Simulation summary

## Ca4GaSnN2 [Amm2]
r2SCAN results
V/N: 20.9 Å³ per atom

## ordered Rb1.5Na0.5OsO4 [P-3m1, No. 164]
r2SCAN results
V/N: 18.1 Å³ per atom

## Ti6Pt7Ga16 [Fm-3m, No. 225]
r2SCAN results
V/N: 15.8 Å³ per atom

## Cu8O7 [I-4m2, No. 119]
r2SCAN+U results
V/N: 11.2 Å³ per atom

## LaAu2Ge2 [P4/nmm, No. 129]
r2SCAN results
V/N: 21.1 Å³ per atom

## Ac2FeNpO8 [P-1, No. 2]
r2SCAN+U results
V/N: 15.2 Å³ per atom

## Sm3Ga2 [I4/mcm]
r2SCAN results
V/N: 26.6 Å³ per atom

## Sr2CaCu3O6 [P4/mmm, No. 123]
r2SCAN results
V/N: 13.6 Å³ per atom

## BiCu3O6 [Cmmm, No. 65]
r2SCAN results
V/N: 11.2 Å³ per atom

## KPb2NpCl8 [P2/m]
r2SCAN+rVV10 results
V/N: 31.5 Å³ per atom

## Y5Si2Sb2 [Cmce]
r2SCAN+rVV10 results
V/N: 25.8 Å³ per atom

## Cs3PuS3 [P-1, No. 2]
r2SCAN+rVV10 results
V/N: 40.4 Å³ per atom

## CoC4O4·4H2O [C2/c]
r2SCAN+U+rVV10 results
V/N: 9.1 Å³ per atom
lab value: volume 9.44 Å³/atom (298 K, diffraction)

## Fr2AuSbCl6 [Fm-3m]
r2SCAN+rVV10 results
V/N: 30.2 Å³ per atom

## Ca2SBr2 [R-3m, No. 166]
r2SCAN+rVV10 results
V/N: 28.1 Å³ per atom

## Ba2Pd2Au [C2/m]
r2SCAN results
V/N: 28.9 Å³ per atom

## ZrRhSn [P-62m, No. 189]
r2SCAN results
V/N: 19.0 Å³ per atom

## BaBi2S4 [P-6, No. 174]
r2SCAN+rVV10 results
V/N: 26.9 Å³ per atom

## BaGeSe3 [C2/m, No. 12]
r2SCAN+rVV10 results
V/N: 29.2 Å³ per atom

## Ti3Ni4 [R-3, No. 148]
r2SCAN results
V/N: 12.8 Å³ per atom
lab value: volume 13.23 Å³/atom (diffraction)

## Sc8CoCu2 [P-1, No. 2]
r2SCAN results
V/N: 20.5 Å³ per atom

## CsCrSnSe4 [Pm, No. 6]
r2SCAN+rVV10 results
V/N: 30.4 Å³ per atom

## Ba3Pt4In7 [C2/m]
r2SCAN results
V/N: 25.1 Å³ per atom

## Nd2O2(CO3) [Cmcm, No. 63]
r2SCAN results
V/N: 13.6 Å³ per atom

## C17H15NO3 [P-1, No. 2]
r2SCAN+rVV10 results
V/N: 9.2 Å³ per atom

## SrMg2Ag2 [I4/mmm]
r2SCAN results
V/N: 25.2 Å³ per atom

## AgAu4Zn5 [P4/mmm, No. 123]
r2SCAN results
V/N: 15.6 Å³ per atom

## C5H10F2N2 [C2/c, No. 15]
r2SCAN+rVV10 results
V/N: 8.0 Å³ per atom
lab value: volume 8.59 Å³/atom (100 K, diffraction)

## Ba2LaBiO6 [Fm-3m, No. 225]
r2SCAN results
V/N: 17.3 Å³ per atom

## NiAs-type PtBi
r2SCAN results
V/N: 23.0 Å³ per atom
lab value: volume 22.13 Å³/atom (diffraction)

## RbZnTiCl6 [C2, No. 5]
r2SCAN+U+rVV10 results
V/N: 28.0 Å³ per atom

## YRh4Ag [F-43m, No. 216]
r2SCAN results
V/N: 16.7 Å³ per atom